Ca6FeN5 (P63/mcm): theory against experiment

Lattice constant c
- calculated, r2SCAN meta-GGA: 12.18 Å
- measured: 12.332 Å

Lattice constant a
- calculated, r2SCAN meta-GGA: 6.209 Å
- measured: 6.237 Å